Computed values

InScN2 [P3m1]
functional: PET-OMat-S (machine-learned potential)
remark: without LO-TO splitting
top zone-centre optical mode: 557 1/cm

ordered Hf0.5Ti0.5O2 [I-4m2, #119], P = 15 GPa
functional: PBE
remark: without LO-TO splitting
top zone-centre optical mode: 733 1/cm

ordered BeZnS1.5Se0.5 [P3m1, #156]
functional: PBE
remark: without LO-TO splitting
top zone-centre optical mode: 590 1/cm

MoSSe [P-6m2, #187], +1% isotropic strain within the (0001) plane
functional: GFN1-xTB (tight binding)
remark: doubtful: it relaxed to a cell whose proportions differ from the given one's by over 8%; without LO-TO splitting
top zone-centre optical mode: 384 1/cm
experiment: MoSSe (P3m1): highest zone-centre phonon 442 cm⁻¹ (film, 1 layer, 10 K, Raman)

1T-HfSe2 [P-3m1], +1.6% biaxial strain in the (0001) plane
functional: optB88-vdW
remark: without LO-TO splitting
top zone-centre optical mode: 211 1/cm

CsCl-type LaHg [Pm-3m, #221], -1.5% isotropic strain within the (001) plane
functional: PBEsol
remark: without LO-TO splitting
top zone-centre optical mode: 81 1/cm

CSi3O8 [C2/m, #12]
functional: MACE-MPA-0 (machine-learned potential)
remark: without LO-TO splitting
top zone-centre optical mode: 1002 1/cm

beta-quartz germanium(IV) oxide
functional: rigid-ion Morse (force field)
remark: without LO-TO splitting
top zone-centre optical mode: 1048 1/cm
experiment: GeO2 (rutile, P42/mnm): highest zone-centre phonon 870 cm⁻¹ (single crystal, B2g, Raman)

Ag2PbSnTe4 [I-4, #82]
functional: PBEsol
remark: without LO-TO splitting
top zone-centre optical mode: 162 1/cm

ordered InP0.5As0.5 [P-4m2, #115], P = 2 GPa
functional: optB88-vdW
remark: without LO-TO splitting
top zone-centre optical mode: 294 1/cm

wurtzite carborundum, +0.75% isotropic strain within the (0001) plane
functional: PET-OMat-S (machine-learned potential)
remark: without LO-TO splitting
top zone-centre optical mode: 798 1/cm
experiment: unstrained SiC (3C (zinc blende), F-43m): highest zone-centre phonon 797.5 cm⁻¹ (292 K, FTIR reflectance)

NaLaHf2O6 [P4/mmm, #123]
functional: PBEsol
remark: without LO-TO splitting
top zone-centre optical mode: 786 1/cm

SnSi5 [P3m1]
functional: PBE
remark: without LO-TO splitting
top zone-centre optical mode: 483 1/cm

YAlN2 [I41/amd, #141]
functional: PBE
remark: without LO-TO splitting
top zone-centre optical mode: 629 1/cm

TiSe2, sheet
functional: GFN1-xTB (tight binding)
remark: without LO-TO splitting
top zone-centre optical mode: 243 1/cm

zincblende mercury(II) selenide
functional: r2SCAN
remark: without LO-TO splitting
top zone-centre optical mode: 116 1/cm
experiment: highest zone-centre phonon 133 cm⁻¹ (90 K, Raman scattering)

SnSe (stannous selenide), freestanding sheet, in-plane strain: +0.75%, biaxial
functional: LDA
remark: without LO-TO splitting
top zone-centre optical mode: 200 1/cm

Nb2CAl MAX phase [P63/mmc, #194]
functional: r2SCAN
remark: without LO-TO splitting
top zone-centre optical mode: 634 1/cm

LaRh2InSb [I4mm, #107]
functional: MACE-MPA-0 (machine-learned potential)
remark: without LO-TO splitting
top zone-centre optical mode: 192 1/cm

CuAlS2 [P63/mmc], on the lattice of CuGaS2
functional: PBEsol
remark: without LO-TO splitting
top zone-centre optical mode: 478 1/cm
experiment: unstrained CuAlS2 (I-42d): highest zone-centre phonon 446 cm⁻¹ (single crystal, 300 K, Raman scattering)

CuAlI4, freestanding sheet
functional: MACE-MPA-0 (machine-learned potential)
remark: without LO-TO splitting
top zone-centre optical mode: 283 1/cm

Pb4P [I4/mmm]
functional: PET-MAD-S 1.6 (machine-learned potential)
remark: without LO-TO splitting
top zone-centre optical mode: 125 1/cm

Nb2C (niobium hemicarbide) [R-3m, #166]
functional: PBEsol
remark: without LO-TO splitting
top zone-centre optical mode: 659 1/cm

SrBiO2I [Cmcm, #63]
functional: PBEsol
remark: without LO-TO splitting
top zone-centre optical mode: 522 1/cm